Simulation summary

| compound | symmetry | system | theory | remark | average volume per atom [Å³ per atom] | lab value |
|---|---|---|---|---|---|---|
| Pb5CoGd | P4/mmm | under biaxial strain of +2% in the (001) plane | DFT (r2SCAN) | - | 27.0 | - |
| Pd3Si4 | C2/m | under biaxial strain of +1% in the (001) plane | DFT (r2SCAN) | - | 15.9 | - |
| B2 AlRu | - | under biaxial strain of -0.8% in the (110) plane | hybrid DFT (HSE06) | - | 13.0 | unstrained AlRu (Pm-3m): volume = 13.39 Å³/atom (diffraction) |
| ZnCd3SeTe3 | P3m1 | - | DFT-PBEsol | - | 31.1 | - |
| AlFe4Hf3 | R-3m | - | r2SCAN+rVV10 | - | 14.1 | - |
| InFeSc3 | Pm-3m | - | DFT-PBEsol | - | 21.5 | - |
| Y4IrTe3 | Cmmm | P2/m order | DFT-PBEsol | - | 27.4 | - |
| Ga2In2N3As | Pm | - | DFT-PBEsol | - | 17.8 | - |
| Al5Ga2P7 | R3m | uniaxially strained by +1% along [11-20] | hybrid DFT (HSE06) | - | 20.5 | - |
| Ti2HfC2 | P3m1 | at p = 10 GPa | DFT (r2SCAN) | - | 12.6 | - |
| CN | Pnnm | - | MS-PBEl | - | 6.2 | - |
| TiMo4STe9 | Cm | - | rVV10 | - | 26.2 | - |
| PdGeS | Pca2_1 | under biaxial strain of -0.75% in the (010) plane | hybrid DFT (HSE06) | - | 16.8 | - |
| A15 V3Ge | Pm-3n | - | DFT-PBEsol | - | 13.0 | volume = 13.48 Å³/atom (diffraction) |
| chalcopyrite ZnSiAs2 | - | - | DFT (r2SCAN) | - | 21.5 | - |
| K2GeCl6 | I4/m | - | SevenNet-l3i5 (machine-learned potential) | - | 28.1 | - |
| Bi3La4Te | P2/c | under biaxial strain of +0.5% in the (100) plane | HISS | - | 36.0 | - |
| Zr2WTaS8 | P3m1 | - | rVV10 | - | 21.1 | - |
| K2H4CoSe2O10 | P-1 | - | DFT-PBEsol | - | 12.5 | volume = 12.52 Å³/atom (diffraction) |
| CuPAsN | I2_12_12_1 | - | PET-OMat-S (machine-learned potential) | - | 14.8 | - |
| V2TaGe2 | P4/mbm | - | MACE-MPA-0 (machine-learned potential) | - | 14.8 | - |
| PbSrTeO6 | P312 | - | MACE-MPA-0 (machine-learned potential) | - | 16.0 | - |
| Cd3PbS2Te2 | R3m | - | WC | - | 31.4 | - |
| Pt3Pd3Rh2 | C222 | - | hybrid DFT (HSE06) | - | 14.6 | - |
| CH3Cl | Cmc2_1 | at p = 4.5 GPa | vdW-DF3-opt2 | - | 9.0 | - |
| Zr2Sr3Se7 | I4/mmm | - | GAM | - | 30.4 | - |
| NpP2 | P4/nmm | - | DFT (LDA) | - | 17.0 | - |
| NiFe3Co4 | P-4m2 | - | hybrid DFT (HSE06) | - | 11.7 | - |
| Ti3HfC2N2 | Pmmm | under biaxial strain of +0.5% in the (001) plane | GFN1-xTB (tight binding) | - | 10.1 | - |
| Pb11SnAu2Ni6 | Pm | - | r2SCAN+rVV10 | - | 21.9 | - |
| ordered chalcopyrite SnZnP2 | - | under biaxial strain of +3% in the (110) plane | DFT-PBEsol | - | 23.2 | - |
| SnSb3 | Pmm2 | - | MS-PBEl | doubtful: it relaxed to a cell whose proportions differ from the given one's by over 8% | 28.8 | - |